DFT (r2SCAN) run on PdSb2 (Pa-3) finished: volume = 23 Å³ per atom [observed: volume 22.45 Å³/atom (diffraction)]
DFT (r2SCAN) run on MgIr2Sn (Fm-3m) finished: volume = 16 Å³ per atom